1. ZnLa2Ca in P4/mmm, #123, biaxial ε_∥ = +1.6%, (100) plane: MS-PBEl density of states within about 0.2 eV of the Fermi level 1.081 states/eV per atom, mean Fermi velocity 2.504 10⁵ m/s, energy relative to the unstrained cell 1.974 meV/atom, mean in-plane stress, positive in tension 0.627 GPa
2. Nb5Ag in Cmmm: r²SCAN+D3(BJ) density of states within about 0.2 eV of the Fermi level 0.910 states/eV per atom
3. RhNiP in P-62m: OFR2 calculated band gap 0.00 eV
4. lanthanum yttriate in P3m1, #156, (0001) plane strained biaxially by -2.25%, remaining dimensions unchanged: hybrid DFT (HSE06) calculated band gap 5.64 eV
5. SnSi5C6 in P3m1, #156: DFT (r2SCAN) (remark: without LO-TO splitting) highest zone-center phonon frequency 943 cm-1
6. La4Sb3As in Pm-3m, #221: SCAN (remark: doubtful: it includes the strain energy of another functional's geometry) energy of mixing from LaSb and LaAs in the Fm-3m structure 33.31 meV/atom
7. lonsdaleite germanium, biaxial ε_∥ = +0.8%, (0001) plane: MS-PBEl volume 23.5 Å³/atom; vs measured: unstrained Ge (Fd-3m): volume 22.64 Å³/atom (298 K, diffraction)
8. trigonal dilithium hexafluorozirconate: QSGW calculated smallest direct gap 13.20 eV
9. Ag2BiAsO6 in C2, -1.2% uniaxial strain along [100]: DFT-PBEsol energy relative to the unstrained cell 0.828 meV/atom, uniaxial stress, positive in tension -1.564 GPa
10. cristobalite-type germanium(IV) oxide in P4_12_12, #92, (100) plane strained biaxially by -1.5%, remaining dimensions unchanged: DFT (r2SCAN) mean distance to the nearest neighbour 1.744 Å, shortest distance from Ge to its first shell of neighbours 1.744 Å, longest distance from Ge to its first shell of neighbours 1.745 Å
11. Ti2Hf2O in P4/mmm, #123, +2% [110] uniaxial strain: rSCAN density of states within about 0.2 eV of the Fermi level 0.698 states/eV per atom, energy relative to the unstrained cell 3.977 meV/atom, uniaxial stress, positive in tension 4.344 GPa
12. AuLiPd2Sc2 in Amm2, #38: DFT-PBEsol formation energy -0.71 eV/atom
13. AlIn2NAs2 in P3m1, #156: r²SCAN+SOC volume 21.8 Å³/atom
14. Bi4Sn2CdBe in I-4, #82: DFT-PBEsol formation energy 0.17 eV/atom
15. IrCsTe2 in P6_3/mmc, #194: DFT (r2SCAN) lowest optical phonon at the zone centre (negative if imaginary) 25.12 cm⁻¹, mean electronic relative permittivity 10.73, long-wavelength refractive index (mean over directions) 3.276
16. SnV2Zr2Ge in Imma, #74: DFT-PBEsol formation energy -0.51 eV/atom
17. RbSnP in R3m: mBJ hole mass (harmonic mean over directions) 0.587 m_e
18. Pt2Ta in Cmcm, #63: hybrid DFT (HSE06) volume 16.0 Å³/atom; vs measured: volume 15.90 Å³/atom (diffraction)
19. In4C3 in R-3m, #166: r²SCAN-L formation energy 0.83 eV/atom
20. palladium in R-3m, #166: DFT-PBEsol (remark: without LO-TO splitting) highest zone-center phonon frequency 204 cm-1
21. Zn2Ge in Fm-3m, #225: WC (remark: without LO-TO splitting) highest zone-center phonon frequency 168 cm-1
22. LaY4Au in P4/mmm: hybrid DFT (HSE06) (remark: doubtful: it relaxed to a cell whose proportions differ from the given one's by over 8%) volume 31.5 Å³/atom
23. ZrAg3LiSe4 in P-43m, #215: r²SCAN+SOC mean electron effective mass 0.30 m_e
24. ZnSnSb2 in P-4m2: DFT (LDA) volume 30.1 Å³/atom
25. Sr2Ir2GaGe in P4mm: DFT-PBEsol (remark: without LO-TO splitting) highest zone-center phonon frequency 232 cm-1
26. KBeP in P-6m2: HSEsol (remark: doubtful) hole mass (harmonic mean over directions) 0.432 m_e
27. SnGeSi2O8 in Cmmm, #65: PET-OMAD-S (machine-learned potential) volume 9.3 Å³/atom
28. MgSc2Pd3 in P4/mmm: LDA+SOC density of states within about 0.2 eV of the Fermi level 0.531 states/eV per atom
29. SnSi3 in P-4m2, #115: HISS calculated band gap 0.96 eV
30. Cs2LaAgI6 in P-3m1: vdW-DF3-opt1 mean electron effective mass 0.57 m_e
31. CoAgB in P4/nmm, #129: DFT (r2SCAN) volume 11.4 Å³/atom
32. CaC2-type barium dioxide: r²SCAN+D3(BJ) hole mass (harmonic mean over directions) 3.033 m_e